formula; space group; case; method; remark; result; lab value
GeSi7; P-43m; (001) plane strained biaxially by -1.5%; GGA-PBE; without LO-TO splitting; highest phonon wavenumber at q = 0 (without LO–TO splitting) 507 1/cm; -
AlNO4; P3121; -; r²SCAN; doubtful: it includes the strain energy of another functional's geometry; enthalpy of formation -1.1 eV/atom; -
TiMoS4; P-6m2; on the lattice of MoWS4; r²SCAN+D3(BJ); doubtful; density of states N(E) averaged over approximately E_F ± 0.2 eV 0.114 states/eV per atom; -
cubic cesium lead bromide; -; -; GGA-PBEsol; -; mean atomic volume 42 Å³/atom; volume 40.45 Å³/atom (diffraction)